Calculated properties

crystal, symmetry, expt., method, result
LaAu2ZnAl, I-4m2, -, MS-B86bl, electronic density of states near the Fermi level (within about 0.2 eV) 0.648 states/eV per atom
cubic BaSnO3, Pm-3m, "band gap = 2.97 eV (cubic perovskite, single crystal, 300 K, STEM-EELS)", r²SCAN, theoretical VBM–CBM gap 1.55 eV
Ge3Pb3C2, Pmm2, -, HSE06, average volume per atom 21.5 Å³ per atom
La2AsTe, P4/mmm, -, r2SCAN+D3(BJ), theoretical VBM–CBM gap 0.00 eV